First-principles data

At the GGA-PBEsol level, rock-salt zirconium carbide (space group No. 225) shows a V/N of 13 Å³/atom. In experiments on it, the volume is 12.98 Å³/atom (298 K, diffraction). At the GGA-PBEsol level, HfTiTa₂Nb₂C₆ (space group No. 156) shows an a-axis lattice constant of 3.147 angstrom and a lattice constant c of 15.39 angstrom. At the GGA-PBE level, a neutral C interstitial in HfZr2TiN4 (space group R3m) (32-atom cell) shows an average DOS within approximately ±0.4 eV of the Fermi level of 0.328 states/eV per atom. At the GGA-PBEsol level, YLuScAlO₆ (space group No. 146) shows a K_0 of 171 GPa. At the BLYP level, ordered Hf₀.₅Zr₀.₅N (space group No. 12) shows an average DOS within approximately ±0.4 eV of the Fermi level of 0.319 states/eV per atom. According to DFT-LDA, the neutral Li interstitial in SnGe₃Si₂N₈ (space group No. 44) (28-atom cell, from the pure elements) (remark: doubtful: it includes the strain energy of another functional's geometry) has a formation energy E_f of 2.6 eV. At the PET-OMat-S (machine-learned potential) level, the (100) LiAgSe surface (space group No. 4) (12.3 Å film) shows a surface energy per unit area of 0.2 J/m2. According to PBE+D3(BJ), a neutral vacancy on the Sn sublattice in alpha-tin monoxide (under +0.5% of biaxial strain in the (001) plane, 32-atom cell) has an average DOS within approximately ±0.4 eV of the Fermi level of 0.126 states/eV per atom. According to LAK, a neutral vacancy on the Pb sublattice in PbGe₇ (space group No. 156) (32-atom cell, Pb-rich) (remark: doubtful: it includes the strain energy of another functional's geometry) has a formation energy E_f of -0.1 eV. According to GGA-PBEsol, the (311) fcc copper surface (10.8 Å film) has a surface energy per unit area of 1.9 J/m2. In the lab, Cu (Fm-3m) shows a mean surface energy of 1.72 J/m² (solid at melting point). According to GGA-PBEsol, the (100) CsTlP₂S₆ surface (space group No. 44) (10.6 Å film) has an E_vac − E_VBM of 5.7 eV. According to GGA-PBE, geversite (platinum diantimonide) has a ΔE_f of -0.5 eV atom⁻¹. Experiment gives it a formation enthalpy of -161 kJ/mol, or -0.556 eV per atom (at 298 K, by direct synthesis calorimetry).